First-principles data

crystal & space group & system & theory & result & lab value \\
\hline
Ni2S2Tl & #139 & - & r²SCAN & cell parameter a 3.769 Å; lattice parameter c 12.80 Å & a = 3.792 Å (X-ray diffraction) \\
CNNb2 & #44 & - & r²SCAN & cell parameter a 3.004 Å; b 5.721 Å; lattice parameter c 5.204 Å & - \\
S4WZr & #187 & In dopant on a Zr site, 1 in every 4 substituted & PBE+D3(BJ) & cell parameter a 3.320 Å; lattice parameter c 12.12 Å; mean distance between the dopant and its 6 nearest neighbours 2.603 Å; change in average atomic volume -0.298 % & - \\
Al6NiPt2Ru3 & #65 & - & r²SCAN & cell parameter a 4.270 Å; b 12.83 Å; lattice parameter c 5.847 Å; crystal density 9.477 g/cm³; mean distance to the closest neighbouring atom 2.553 Å; separation of the closest pair of atoms 2.529 Å & - \\
zinc-blende ClCu & #216 & - & PBEsol & cell parameter a 5.296 Å; crystal density 4.428 g/cm³; mean distance to the closest neighbouring atom 2.293 Å; Cl–neighbour distance averaged over the 4 closest atoms 2.293 Å & a = 5.41 Å (cF8), density 4.14 g/cm³ (nantokite, measured specific gravity) \\
cubic perovskite CsF3Pb & - & - & r²SCAN & cell parameter a 4.832 Å; crystal density 5.844 g/cm³; mean distance to the closest neighbouring atom 2.616 Å; Pb–neighbour distance averaged over the 6 closest atoms 2.416 Å & a = 4.81 Å (perovskite, high-temperature form), density 6 g/cm³ \\
Ruddlesden-Popper O4Sr2Ti & #139 & - & PBEsol & cell parameter a 3.879 Å; lattice parameter c 12.52 Å; crystal density 5.061 g/cm³; mean distance to the closest neighbouring atom 2.101 Å; separation of the closest pair of atoms 1.939 Å & a = 3.884, c = 12.6 Å (K2MgF4 type), density 4.7 g/cm³ \\
Pt3NiAl6 & P3m1 & - & PBEsol & cell parameter a 4.156 Å; lattice parameter c 10.24 Å & - \\
CdMg3O6Zn2 & #156 & N dopant on an O site (next to 3 Cd and 1 Mg), x_N = 4.17% & LDA & cell parameter a 3.259 Å; lattice parameter c 15.85 Å; mean distance between the dopant and its 4 nearest neighbours 2.089 Å; change in average atomic volume 0.124 % & - \\
GeSi3 & #160 & - & PBEsol & cell parameter a 3.881 Å; lattice parameter c 18.99 Å; crystal density 3.156 g/cm³; mean distance to the closest neighbouring atom 2.362 Å; Si–neighbour distance averaged over the 4 closest atoms 2.371 Å & - \\
BaZrO3 & P4/mmm & under +1.5% of biaxial strain in the (001) plane & PBE & cell parameter a 4.300 Å; lattice parameter c 4.196 Å & - \\
α-quartz GeO2 & P3121 & - & LDA & cell parameter a 4.890 Å; lattice parameter c 5.614 Å; crystal density 4.484 g/cm³; mean distance to the closest neighbouring atom 1.738 Å; separation of the closest pair of atoms 1.738 Å & a = 4.989, c = 5.653 Å (298 K, diffraction), density 4.28 g/cm³ (hexagonal quartz-like) \\